We ran HSE06 on BaSrZnWO6 (F-43m) and found that its energy of formation is -2.49 eV per atom.
When Bi3VO7 (P-1) is calculated with evGW0, the computed band gap is 4.68 eV.
We ran r2SCAN on the yttrium ruthenium oxide Y3RuO7 (C2221) and found that its volume is 12.9 Å³ per atom.
When the (110) facet of ordered Sc0.5Ga0.5N (Pna21) is calculated with r2SCAN, the surface energy is 1.66 J/m².
When the calcium lead copper sulfide Ca7PbCu16S16 (P-3m1) is calculated with r2SCANh, the energy of formation is -1.06 eV per atom.
We ran r2SCAN on Pt3Au intermetallic (R-3m) and found that its shear modulus is 49 GPa and its Young's modulus is 137 GPa.
When Ti3Tc2Pd (P-3m1) is calculated with r2SCAN, the energy of formation is -0.62 eV per atom.
When the (110) facet of CsCl-type PdIn is calculated with the study of adsorption in the RPA (on RPBE's orbitals and structures), the energy of CO on one atom less that at its best other site, in the RPA is -0.29 eV.
We ran r2SCAN0 on Ba24Sr7PbO32 (R3m) and found that its energy of formation is -2.72 eV per atom.
We ran r2SCAN on the (321) facet of Ti6AuSn intermetallic (Pm-3) and found that its surface energy is 1.98 J/m².
We ran the study of doping limits (r2SCAN, against HSE06's band edges) on Ca2PO3N (Pnma) and found that its p-type doping limit above the valence-band top is 2.13 eV and its n-type doping limit below the conduction-band bottom is 2.36 eV.
We ran a hybrid's calculation of manganese's light (HSE06 ΔSCF on r2SCAN+U's structure, scaled to measurement) on ZnC2S2O6F6 (R-3) and found that its energy of Mn²⁺'s emission is 2.004 eV.
When the (010) surface of HfZr5N3 (Cmmm) is calculated with r2SCAN (remark: on (010), next to Zr), the barrier to splitting adsorbed H2O in r2SCAN is 0.06 eV, the energy of H2O's fragments side by side in r2SCAN is -3.66 eV and the transition-state energy for splitting H2O in r2SCAN is -1.112 eV.
We ran r2SCANh on the magnesium hafnium nitride MgHf3N (Pm-3m) and found that its energy of formation is -0.69 eV per atom.
We ran the study of adsorption in HSE06 (starting from r2SCAN's structures) on the (100) facet of titanium aluminum carbide Ti3AlC4 (Pm-3m) and found that its adsorption energy of S by HSE06 is -1.71 eV.
We ran r2SCAN on Y5P4Se (Immm) and found that its density is 4.66 g/cm³, its energy above competing phases is 4 meV/atom, its cohesive energy is 5.65 eV/atom and its states at Fermi level is 0.18 per eV per atom.